Simulation summary

Formula, Symmetry, Case, Method, Result, measured
F4 Na1 Y1, R-3m, +1.5% [0001] uniaxial strain, GW (G0W0@PBE), theoretical smallest direct gap 10.14 eV, -
Mo2 Nb1 S8 W1, Cm, +1.2% [010] uniaxial strain, PBE+D3(BJ), lattice constant a 11.85 Å; lattice constant b 3.237 Å; lattice constant c 11.06 Å; density 5.744 g/cm³; mean distance to the nearest neighbour 2.405 Å; shortest distance from W to its first shell of neighbours 2.390 Å, -
InGa4As2Sb3, R3m, +2% biaxial strain in the (0001) plane, PBEsol, volume 28.1 Å³ per atom, -
Se1 Te1 V1, -, "two-dimensional (2D) nanosheet, isotropic in-plane strain of -0.5%", PBEsol, ionization energy 5.26 eV, -
Cu, Cmcm, -, GFN1-xTB (tight binding), volume 14.6 Å³ per atom, Cu (Fm-3m): volume 11.50 Å³/atom (diffraction)
Mo1 S2, -, "two-dimensional (2D) nanosheet, uniaxial ε = -2% along the shortest lattice translation", REBO (force field), "energy relative to the unstrained cell 5.132 meV/atom; uniaxial stress, positive in tension -2.885 N/m", -
NbMoTe4, -, "sheet, +1% biaxial strain in its plane", LDA, work function 5.29 eV, -
ordered PbSe0.5Te0.5, R-3m, at the lattice parameters of Sn2SeTe, PBEsol, elastic constant C33 86.28 GPa; elastic constant C44 62.16 GPa; Poisson's ratio (Hill average) 0.291; longitudinal speed of sound in a polycrystal 3.518 km/s; transverse speed of sound in a polycrystal 1.910 km/s; elastic Debye temperature 207.5 K, -